DFT results

Within AM05, La2S2HF [Ama2] is found to have a calculated band gap of 2.09 eV.
Within M05, RbGeCl₃ (rubidium germanium chloride) [#148] is found to have a calculated band gap of 5.67 eV. Measurements on RbGeCl3 (P21/m) find an optical gap of 3.9 eV (powder, UV-visible absorption edge).
Sc₄Hf₂TlIn [#123] ((001) in-plane biaxial strain of +1.5%) was studied in HSE12s, where its calculated band gap equals 0.00 eV.
sulvanite Cu₃VS₄ [#215] was studied in HSE, where its calculated band gap equals 2.05 eV. In the lab, it shows an optical gap of 1.3 eV (at an unstated temperature, by infrared absorption).